Simulation summary

## tetragonal Ag2CaO4 [I41/a, tetragonal]
HSE06 results
theoretical band gap E_g: 2.59 eV

## orthorhombic Ba4InO [Cmcm, orthorhombic]
rev-vdW-DF2 results
volume: 36.4 Å3/atom

## tetragonal GdNi2Sn2 [P4/nmm, tetragonal]
r²SCAN results
density ρ: 8.83 g/cm^3
energy above the convex hull of competing phases: -13 meV per atom
atomization energy per atom: 4.47 eV per atom
total density of states (TDOS) at E_F: 0.47 per eV per atom

## tetragonal Pd2Pt3 [I4/mmm, tetragonal]
r²SCAN results
net spin moment: 0.33 μB/atom

## tetragonal MgSe4Zn3 [I-42m, tetragonal], bismuth replacing selenium (Bi(Se))
r²SCAN, against HSE06's band edges results
position of the defect's donor level below E_CBM: 2.01 eV
acceptor ionization energy: 1.54 eV
trap depth of the deepest defect level, relative to the nearest band edge: 1.13 eV

## orthorhombic Bi4NaTl [Cmcm, orthorhombic], (110) face
r²SCAN+rVV10 results
remark: perhaps lowered by a distortion
surface energy: 0.41 J m⁻²

## triclinic K2O18Te4U3 [P-1, triclinic]
HSE06 results
net spin moment: 0.00 μB/atom

## rhombohedral Hf2N2Zr [R-3m, rhombohedral]
r²SCAN results
K_0: 217 GPa

## Mn5Ge [P-3m1]
r²SCAN results
G: 23 GPa
Young's modulus E: 63 GPa

## orthorhombic Bi6In2Sr5 [Pbam, orthorhombic]
r²SCAN+rVV10 results
weighted surface energy of the Wulff shape: 0.67 J m⁻²
fraction of the Wulff shape covered by the predominant {hkl} family: 35 %
flatness of the minimum-surface-energy crystal shape: 1.059
elongation of the Wulff shape: 1.08
sphericity Ψ of the equilibrium particle shape: 0.95
E_f of a 5 nm nanoparticle: -0.672 eV per atom

## monoclinic O5SeZn2 [C2/c, monoclinic]
r²SCAN results
heat of formation: -1.07 eV per atom

## Hf5Pb3B [P63/mcm], (10-10) surface
RPBE results
remark: on (10−10), with the saddle 0.01 eV below the gas
RPBE energy barrier for dissociative chemisorption of H2O(g): 0.00 eV

## monoclinic Ga15Ge4RhSb8Te4 [Cm, monoclinic], (311) face
r²SCAN results
surface energy: 0.59 J m⁻²

## alpha-strontium metatantalate
derived from a search for surface states (r²SCAN) results
fraction of the bulk semilocal band gap retained at the surface: 87 %

## tetragonal BaLa2S5Zn [I4/mcm, tetragonal]
r²SCAN results
G: 35 GPa
Young's modulus E: 88 GPa

## Cr2B3 [Cmcm]
PBEsol results
volume: 7.7 Å3/atom
observed: volume = 8.10 Å³/atom (diffraction)

## tetragonal As2KRh2 [I4/mmm, tetragonal]
r²SCAN results
theoretical band gap E_g: 0.00 eV

## orthorhombic AuCd2K [Cmcm, orthorhombic], neutral cadmium vacancy (V(Cd))
r²SCAN results
vacancy-induced Δμ_tot: 0.00 μ_B

## triclinic Cs4OS15Si4Sm4 [P1, triclinic], treated as non-magnetic
r²SCAN+rVV10 results
heat of formation: -1.79 eV per atom

## hexagonal AlPdTh [P-62m, hexagonal]
r²SCAN results
density ρ: 9.46 g/cm^3
energy above the convex hull of competing phases: -60 meV per atom
atomization energy per atom: 5.37 eV per atom
total density of states (TDOS) at E_F: 0.45 per eV per atom

## rhombohedral P3RbZn4 [R-3m, rhombohedral]
r²SCAN results
density ρ: 4.43 g/cm^3
energy above the convex hull of competing phases: 11 meV per atom
atomization energy per atom: 2.50 eV per atom

## tetragonal MgO4SnZn [P4122, tetragonal]
HSE06 results
heat of formation: -1.99 eV per atom

## orthorhombic Ca3Ge2Zn [Pnma, orthorhombic]
r²SCAN+rVV10 results
density ρ: 3.67 g/cm^3
energy above the convex hull of competing phases: 38 meV per atom
atomization energy per atom: 3.38 eV per atom
total density of states (TDOS) at E_F: 0.28 per eV per atom

## In2SnS4 [C2/m]
r²SCAN results
K_0: 54 GPa

## orthorhombic AgNbRb2Se4 [Fddd, orthorhombic]
r²SCAN+rVV10 results
static dielectric constant for point-charge screening: 7.0

## AsPO4 [Pnma], (100) surface
band alignment in G0W0 (on r²SCAN's bands) results
IP (G0W0): 11.34 eV
electron affinity χ at the G_0W_0 level: 3.48 eV

## monoclinic Ca3Ni4O32S8V [C2/m, monoclinic]
r²SCAN+U results
theoretical band gap E_g: 2.21 eV

## orthorhombic Fe5Mn5Si6 [Amm2, orthorhombic], (110) face, treated as non-magnetic
r²SCAN results
surface energy: 2.42 J m⁻²

## cubic La2O4Sr [Fd-3m, cubic]
HSE06 results
theoretical direct band gap: 5.14 eV

## orthorhombic Co6CuTi5 [Immm, orthorhombic]
r²SCAN results
K_0: 165 GPa

## Co4GaGe3 [R3]
OFR2 results
volume: 12.0 Å3/atom

## NaAl(CO3)F2 [Imma]
r²SCAN results
volume: 12.4 Å3/atom